When LaSiO₃F [P6̄2c, #190] is calculated with DFT-r2SCAN, the average volume per atom is 13.1 Å3/atom. When it is measured, the volume is 13.15 Å³/atom (diffraction).
We ran DFT-r2SCAN on NdTa₃O₉ [P2₁/m, #11] and found that its average volume per atom is 12.9 Å3/atom. Experiment gives NdTa3O9 (P21/m) a volume of 12.79 Å³/atom (diffraction).